Computed values

CaAg$_2$In in Fm$\bar{3}$m, at a pressure of 1.5 GPa | LDA (remark: without LO-TO splitting) | highest-frequency Γ mode without LO–TO splitting: 230 cm-1
GaAlNSb in Pmn2$_1$ | MACE-MPA-0 (machine-learned potential) (remark: doubtful: it relaxed to a cell whose proportions differ from the given one's by over 8%; without LO-TO splitting) | highest-frequency Γ mode without LO–TO splitting: 487 cm-1
Mg6Al2N in Fm-3m, on the lattice of Mg6In2N | HSE06 (remark: without LO-TO splitting) | highest-frequency Γ mode without LO–TO splitting: 434 cm-1
TiAgCu in I4mm | SevenNet-l3i5 (machine-learned potential) (remark: without LO-TO splitting) | highest-frequency Γ mode without LO–TO splitting: 235 cm-1
La$_2$Al$_3$Si in Pmm2 | PBEsol (remark: without LO-TO splitting) | highest-frequency Γ mode without LO–TO splitting: 417 cm-1
Nb$_2$Cu$_3$ in Immm | PBEsol (remark: without LO-TO splitting) | highest-frequency Γ mode without LO–TO splitting: 232 cm-1
4H-SnS2 in P63mc, at 6 GPa | r²SCAN+D3(BJ) (remark: without LO-TO splitting) | highest-frequency Γ mode without LO–TO splitting: 385 cm-1; vs measured: SnS2 (P-3m1) at ambient pressure: highest zone-centre phonon 339 cm⁻¹ (single crystal, room-temperature far-infrared reflectivity)
HfTaGaC in P$\bar{3}$m1, -0.5% (11$\bar{2}$0) biaxial strain | PBEsol (remark: without LO-TO splitting) | highest-frequency Γ mode without LO–TO splitting: 672 cm-1
Lu4N2O3 in C2/m | r²SCAN (remark: without LO-TO splitting) | highest-frequency Γ mode without LO–TO splitting: 720 cm-1
Ga$_3$B$_2$Sb$_5$ in R3m | PBEsol (remark: without LO-TO splitting) | highest-frequency Γ mode without LO–TO splitting: 560 cm-1
MgAu2SiSSe3 in Cm | MACE-MPA-0 (machine-learned potential) (remark: without LO-TO splitting) | highest-frequency Γ mode without LO–TO splitting: 378 cm-1
Ta$_2$Pb in I4/mmm, -2.4% (110) biaxial strain | PBEsol (remark: without LO-TO splitting) | highest-frequency Γ mode without LO–TO splitting: 176 cm-1
Ti$_2$CuIn in P4/mmm | HSE12s (remark: without LO-TO splitting) | highest-frequency Γ mode without LO–TO splitting: 274 cm-1
TaCuGa2 in P4/mmm | r²SCAN (remark: without LO-TO splitting) | highest-frequency Γ mode without LO–TO splitting: 242 cm-1
AlIn$_3$NP$_3$ in Cm | r²SCAN (remark: without LO-TO splitting) | highest-frequency Γ mode without LO–TO splitting: 661 cm-1
Ca$_2$O$_2$Cl$_3$ in C2/m, uniaxial strain ∥ [100]: -3% | HSE06 (remark: without LO-TO splitting) | highest-frequency Γ mode without LO–TO splitting: 1229 cm-1